DFT results

monoclinic Bi2Sb2Se3Te3 [Pm, no. 6], under biaxial strain of -1% in the (001) plane | PBE+D3(BJ) | lattice parameter a: 7.212 Å | cell parameter along the b axis: 4.159 Å | unit cell dimension c: 10.24 Å | ρ: 7.129 g/cm3 | average nearest-neighbor distance ⟨dNN⟩: 2.903 Å | shortest Bi nearest-neighbour distance: 2.868 Å
Zr3TiSi4 [Pm] | optB86b-vdW (remark: doubtful: it includes the strain energy of another functional's geometry) | formation energy: -0.89 eV atom⁻¹
Cu2InAlO4 [C2/m], +1% biaxial strain in the (001) plane, other dimensions held | PBEsol (remark: doubtful) | orientationally averaged effective hole mass (harmonic average): 3.061 m_0
orthorhombic Ta2VC3 [Immm, no. 71], under biaxial strain of -1.5% in the (100) plane | PET-OMat-S (machine-learned potential) | cell volume per atom: 10.4 Å3/atom
monoclinic FeCl2 [C2/m, no. 12] | WC (remark: not the ground state; doubtful) | DOS near EF (about ±0.4 eV): 0.905 states/eV per atom
rhombohedral HgCdSTe [R3m, no. 160], at p = 1 GPa | CHGNet 0.3.0 (machine-learned potential) | cell volume per atom: 30.2 Å3/atom
monoclinic HfTi3O8 [C2/m, no. 12], [100]–[010] shear strain: +0.75% | GW (G₀W₀@PBE) (remark: doubtful: differences from other cells or methods may come from unequal k-meshes, smearings or other settings) | calculated lowest direct band-gap energy E_dir: 3.343 eV
CsCl-type PdMn | PBE | DOS near EF (about ±0.4 eV): 0.586 states/eV per atom | maximum site-projected spin moment: 3.908 μ_B; vs lab value: PdMn (P4/mmm): ordered moment = 4.4 μB (for Mn, neutron diffraction)
hexagonal SnGe [P63mc, no. 186] | PBEsol | formation energy: 0.04 eV atom⁻¹
Al4TeSe2S, free-standing 2D crystal, uniaxial strain εyy = +4%, y in-plane and ⊥ shortest lattice vector | r2SCAN | lowest optical phonon frequency at Γ (imaginary shown as negative): 62.18 cm-1
monoclinic NbTi2Si2Ge [P2/m, no. 10], under biaxial strain of +4.5% in the (001) plane | r2SCAN | DOS near EF (about ±0.2 eV): 0.473 states/eV per atom | energy relative to the unstrained structure: 40.94 meV/atom | mean in-plane stress (negative in compression): 9.403 GPa
rhombohedral Nb3Br8 [R-3m, no. 166], under biaxial strain of -1% in the (0001) plane | LDA (remark: doubtful: the gap is so narrow that the bands may be crossed or inverted) | calculated lowest direct band-gap energy E_dir: 0.044 eV; vs lab value: unstrained Nb3Br8 (layer-dimerized low-temperature phase, R-3m): optical gap = 0.37 eV (single crystal, FTIR transmission spectroscopy)
BiSbSe2Te, free-standing 2D crystal | HSE06 | electron affinity (EA): 4.54 eV
rhombohedral Pb4SnSe4Te [R3m, no. 160] | vdW-DF-C09 (remark: doubtful) | CBM effective mass: 0.12 m_0
cubic KBiTi2O6 [Fm-3m, no. 225], cell parameters taken from KBiZr2O6 | LAK | calculated lowest direct band-gap energy E_dir: 1.497 eV; vs lab value: unstrained K0.5Bi0.5TiO3 (alloy, P4mm): optical gap = 3.01 eV (ceramic, direct-gap Tauc plot, UV-visible Tauc plot)
rhombohedral MgGeN2 [R3m, no. 160], under biaxial strain of -0.8% in the (0001) plane | PBE0@PBE | calculated lowest direct band-gap energy E_dir: 2.245 eV; vs lab value: MgGeN2 (Pna21): band gap = 4.28 eV (film, optical transmittance)
monoclinic Ga3AlAs4 [Cm, no. 8], +4.5% axial strain in the [001] direction | PBEsol (remark: doubtful) | energy relative to the unstrained structure: 12.80 meV/atom
tetragonal Zr2GeSiO8 [I-4, no. 82], -3.6% [001] uniaxial strain, lateral dimensions fixed | PBEsol | CBM effective mass: 1.81 m_0
hexagonal CoNb3S6 [P6322, no. 182], under biaxial strain of -1.5% in the (0001) plane | SevenNet-0 (machine-learned potential) | energy relative to the unstrained structure: 5.711 meV/atom | mean in-plane stress (negative in compression): -3.708 GPa
monoclinic PdNi [C2/m, no. 12] | PET-OMat-S (machine-learned potential) | formation energy: 0.02 eV atom⁻¹
rhombohedral NiRu [R-3m, no. 166] | PBEsol | DOS near EF (about ±0.2 eV): 1.309 states/eV per atom | mean magnitude of the group velocity on the Fermi surface: 3.715 10⁵ m/s
monoclinic ZnAl2P2I2 [C2, no. 5] | PW91 | calculated band gap: 1.11 eV
trigonal Pd3P2S8 [P-3m1, no. 164], under biaxial strain of -1% in the (0001) plane | PBE0@PBE | calculated band gap: 3.24 eV; vs lab value: unstrained Pd3P2S8 (P-3m1): band gap = 2.12 eV
trigonal Hf3TiAl2C2 [P3m1, no. 156] | r2SCAN | DOS near EF (about ±0.2 eV): 0.301 states/eV per atom